DFT results

Crystal & Space group & Method & Result & observed \\
\hline
Zr$_4$Ta$_2$N$_3$ & P4mm & PBEsol & formation energy -1.27 eV per atom & - \\
Co$_2$(AsO$_4$)Cl & P2$_1$/m & PBE & volume 14.2 Å³ per atom & volume 13.98 Å³/atom (diffraction) \\